Calculations on the point defect Ge_Sn in La3RhAl3Sn2 in P31m, trigonal (1 in 6) with DFT-r2SCAN yield a unit cell dimension a of 7.495 Å, a cell parameter along the c axis of 4.516 Å, an average distance from the dopant site to its 9 nearest neighbors of 3.120 Å and a relative change in volume per atom of -1.490 %.

With DFT-HSE06, we obtain for Cu2InAlTe4 in I-4, tetragonal a unit cell dimension a of 6.160 Å, a cell parameter along the c axis of 12.27 Å, a density ρ of 5.559 g/cm^3, a ⟨dNN⟩ of 2.635 Å and a minimum distance between any two atoms of 2.603 Å.

Calculations on Te substituting for Bi in RbMgBi in P4/nmm (1 in 8) with DFT-r2SCAN yield a unit cell dimension a of 5.008 Å, a cell parameter along the c axis of 8.733 Å, an average distance from the dopant site to its 4 nearest neighbors of 3.043 Å and a relative change in volume per atom of 1.410 %.

Calculations on the point defect N_O (next to 1 Cd, 2 Mg and 1 Sn) in Mg3CdSn2O8 in Imm2, orthorhombic (1 in 16) with DFT-r2SCAN yield a unit cell dimension a of 6.128 Å, a b lattice parameter of 6.350 Å, a cell parameter along the c axis of 8.806 Å, an average distance from the dopant site to its 4 nearest neighbors of 2.140 Å and a relative change in volume per atom of 0.818 %.

With DFT-r2SCAN, we obtain for Ti2ZnSn in I4/mmm, tetragonal a unit cell dimension a of 4.052 Å and a cell parameter along the c axis of 8.290 Å.

Calculations on Mg2Ag3In in Cmmm, orthorhombic with DFT-r2SCAN yield a unit cell dimension a of 4.641 Å, a b lattice parameter of 13.96 Å and a cell parameter along the c axis of 6.865 Å.

With DFT-r2SCAN, we obtain for the point defect Zr_Hf (site 1 of 2) in Hf2GeSiO8 in C2, monoclinic (1 in 4) a unit cell dimension a of 6.770 Å, a b lattice parameter of 10.48 Å, a cell parameter along the c axis of 4.787 Å, an average distance from the dopant site to its 8 nearest neighbors of 2.210 Å and a relative change in volume per atom of 0.587 %.

With DFT-r2SCAN, we obtain for TiPdGe in P-62m a unit cell dimension a of 6.593 Å and a cell parameter along the c axis of 3.716 Å. As measured, TiPdGe (P-62m) has a = 6.603, c = 3.7 Å (293 K, diffraction).